Computed values

- hexagonal Sn2In3RhLa3 (No. 189), (10-10) surface, film 6.6 angstroms in thickness: r²SCAN vacuum work function 3.48 eV
- VZn7 (Fm-3m), Ga substituting for Zn (next to 12 Zn), 1 in 28: PET-OMat-S (machine-learned potential) energy of substitution 0.10 eV
- FeIr3Ag2Rh10 (Pmm2), far pair: BEEF-vdW DOS within ~0.4 eV of EF 1.317 states/eV per atom, spin polarisation near the Fermi level -0.92 %, maximum atom-resolved spin moment 3.062 Bohr magnetons
- monoclinic TlKTe5 (No. 8), point defect Te_i (q = 0), 28-atom simulation cell, with respect to the elemental phases: r²SCAN (remark: doubtful: it includes the strain energy of another functional's geometry) E_f 1.60 eV
- rhombohedral AlAu4Mg2Sr (No. 166), (10-10) surface, film 3.9 angstroms in thickness: GGA-PBEsol surface formation energy 0.96 J m⁻²
- monoclinic ordered Hf0.5Ti0.5PtSe4 (No. 5), freestanding sheet, 2 layers thick: HISS (remark: doubtful: the cells may differ in a second way, such as a distortion that only some of them made, so their differences needn't come from the stated change) ionisation energy 6.16 eV
- tetragonal Rh3IrY2Ge4 (No. 115), point defect V_Y (q = 0), 30-atom simulation cell, with respect to the elemental phases: r²SCAN E_f 3.92 eV
- tetragonal YLaSbO2 (No. 107), point defect B_i (q = 0), 25-atom simulation cell, with respect to the elemental phases: SevenNet-l3i5 (machine-learned potential) E_f 1.19 eV
- Mg2Cu3P (P63/mmc): GGA-PBEsol DOS within ~0.4 eV of EF 0.221 states/eV per atom, G_Hill 56.90 GPa, aggregate Young's modulus Y (VRH) 145.0 GPa, single-crystal elastic constant C11 181.1 GPa, single-crystal elastic constant C12 77.22 GPa, single-crystal elastic constant C13 57.50 GPa
- Ir2WTi3, (110) slab, parent-cubic {110} orientation, thickness of about 9 Å, with replacement of the outermost iridium by rhodium: HSE vacuum work function 4.48 eV
- tetragonal MgRa2F6 (No. 139): r²SCAN CBM effective mass 0.42 mₑ
- Sn2Si5C6Ge (Cm): r2SCAN+rVV10+SOC (remark: doubtful: it includes the strain energy of another functional's geometry) E_f 0.19 eV per atom
- orthorhombic TiGe3O8 (No. 47), point defect Sb_Ti, 1 in every 4 substituted: r²SCAN total spin moment per cell 1 Bohr magnetons, maximum atom-resolved spin moment 0.357 Bohr magnetons
- monoclinic InAgSe2O8 (No. 12), point defect V_O (q = 0) (site 1 of 3), periodic cell with 36 atoms: PBE0 calculated largest energy gap near the Fermi level 3.898 eV, calculated gap between the highest occupied and lowest unoccupied levels 3.898 eV
- V3C (Cmcm), (010) surface, 12.6 Å film: HISS calculated band gap 0.00 eV
- beta-mercuric sulfide, point defect Pb_Hg, 3.7% Pb-doped: r2SCAN+rVV10 (remark: doubtful) total spin moment per cell 0.250 Bohr magnetons, maximum atom-resolved spin moment 0.045 Bohr magnetons
- tetragonal ZnNi9Sb2 (No. 123): r2SCAN+rVV10 DOS within ~0.4 eV of EF 0.584 states/eV per atom, spin polarisation near the Fermi level -19.14 %, maximum atom-resolved spin moment 0.532 Bohr magnetons
- Cu3Au-type Ir3Nb, point defect Fe_Nb, 1 in every 8 substituted: r2SCAN+rVV10 DOS within ~0.4 eV of EF 0.455 states/eV per atom, spin polarisation near the Fermi level 5.84 %, total spin moment per cell 4.477 Bohr magnetons, maximum atom-resolved spin moment 3.528 Bohr magnetons
- tetragonal AlMg3Sr4 (No. 123), point defect Sr_Mg (q = 0) (8-fold site), 32-atom simulation cell, with respect to the elemental phases: MS-B86bl (remark: doubtful: it includes the strain energy of another functional's geometry) E_f 0.66 eV
- RuGeSi (P4/nmm), (001) surface, 10.7 Å film: r2SCAN-L surface formation energy 0.98 J m⁻²
- tetragonal Cu3Pt (No. 139), point defect Au_Cu (site 2 of 2), 1 in every 24 substituted: GGA-PBEsol energy of substitution 0.38 eV
- hexagonal Ga2RhSr6 (No. 189): PET-OMAD-S (machine-learned potential) frequency of the lowest Γ-point optical mode (negative values denote imaginary frequencies) -25.87 cm^-1
- ZrMn6Ge6 (P6/mmm): OFR2 DOS within ~0.4 eV of EF 0.445 states/eV per atom, spin polarisation near the Fermi level 5.63 %, maximum atom-resolved spin moment 2.159 Bohr magnetons; vs lab value: ordered moment 2.06 μB (for Mn, 300 K, neutron powder diffraction)
- V2Mn3Al (P4/mmm), Re substituting for Mn (next to 6 Mn and 8 V), 1 in 12: GGA-PBEsol length of lattice vector a 2.882 Å, unit cell dimension c 8.612 Å, mean dopant–neighbour distance over the 14 closest atoms 2.673 Å, change in average atomic volume 1.638 %
- rhombohedral Sb4Te3 (No. 166), point defect Hf_Sb (6-fold site), 1 in every 16 substituted: GGA-PBEsol calculated gap between the highest occupied and lowest unoccupied levels 0.000 eV
- BiNbO4 (C2/c), Mo substituting for Nb, 1 in 4: HSE (remark: doubtful: it includes the strain energy of another functional's geometry) energy of substitution 3.18 eV
- wolframite-type scandium tantalate, (110) surface, film 7.3 angstroms in thickness: HSE calculated min. direct gap 5.121 eV
- Zr2Pt2GaSb (I-42d): GGA-PBEsol calculated band gap 1.07 eV
- tetragonal Zn2HgTe3 (No. 119), (100) surface, film 6.6 angstroms in thickness: HSE ionisation energy 5.51 eV
- monoclinic RuTaSi (No. 11), (010) surface, film 3.7 angstroms in thickness: r2SCAN+SOC vacuum work function 4.49 eV
- FeAl6 (Cmcm), As substituting for Fe, 1 in 4: r2SCAN-L DOS within ~0.4 eV of EF 0.408 states/eV per atom
- tetragonal Ga4NiTi5 (No. 123): GGA-PBEsol frequency of the lowest Γ-point optical mode (negative values denote imaginary frequencies) 66.50 cm^-1